At the DFT-PBEsol level, Ti substituting for Sc in SrScSb (I4/mmm) (1 in 10) shows a DOS near EF (about ±0.4 eV) of 0.984 states/eV per atom, a near-EF spin polarization of 13.43 %, a total magnetization of the cell of 7.154 Bohr magnetons and a largest atomic spin magnetic moment of 1.529 Bohr magnetons.
At the DFT-HSE06 level, Pd₉Te₁₆N₂ (P1) (middle pair) (remark: doubtful: it includes the strain energy of another functional's geometry) shows a pair interaction energy (negative = attractive) of -0.896 eV.
According to DFT-r2SCAN, Sn substituting for As in chalcopyrite MgSiAs2 (I-42d) (3.12% Sn) has a calculated largest energy gap near the Fermi level of 0.640 eV and a calculated E_LUMO − E_HOMO of 0.640 eV. When undoped MgSiAs2 (I-42d) is measured, the optical gap is 1.83 eV (at an unstated temperature).
According to PBEsol+SOC, UAuSn (P6₃/mmc) has a calculated band-gap energy of 0.00 eV. In experiments on UAuSn (P63/mmc), the band gap is 0 eV (CaIn2 type, metallic, no gap).
According to DFT-r2SCAN, a neutral B interstitial in ScPtGa (P-6m2) (36-atom cell) (remark: doubtful: the cells may differ in a second way, such as a distortion that only some of them made, so their differences needn't come from the stated change) has a DOS near EF (about ±0.4 eV) of 0.456 states/eV per atom.
At the rVV10 level, a bromine-on-sulfur substitution (site 2 of 3) in SnGeS₃ (P2₁/c) (1 in 24) shows a total magnetization of the cell of 1 Bohr magnetons and a largest atomic spin magnetic moment of 0.143 Bohr magnetons.
According to HISS+SOC, YRh₂B₂C (I4/mmm) has a DOS near EF (about ±0.2 eV) of 0.194 states/eV per atom.
At the DFT-PBEsol level, BaNiSi (P4/nmm) shows a DOS near EF (about ±0.2 eV) of 0.737 states/eV per atom.
According to r²SCAN+rVV10, a neutral Rh vacancy (12-fold site) in Rh3PtGa2 (P2/m) (24-atom cell, from the pure elements) (remark: doubtful: it includes the strain energy of another functional's geometry) has a defect formation enthalpy ΔHf of 1.40 eV.
According to HISS+SOC, Sb substituting for Bi in Bi2O2Te (I4/mmm) (5.56% Sb) (remark: doubtful: this method may have relaxed the cell to another structure than the given one) has a calculated largest energy gap near the Fermi level of 0.869 eV and a calculated E_LUMO − E_HOMO of 0.869 eV.
At the OFR2 level, a neutral aluminum antisite on the copper site (next to 4 Al, 6 Cu and 2 Ni) in NiCu₅Al₂ (P4/mmm) (32-atom cell, from the pure elements) (remark: doubtful: it includes the strain energy of another functional's geometry) shows a defect formation enthalpy ΔHf of -0.52 eV.
At the DFT-HSE06 level, a (0 1 0)-oriented ordered In₀.₆Ga₀.₄As₀.₈Sb₀.₂ surface (Cm) (6.4 Å film) shows a mean distance to the closest neighbouring atom of 2.532 angstrom, a slab thickness d between the centres of the outermost atoms of 4.927 angstrom and a closest atom–atom distance of 2.423 angstrom.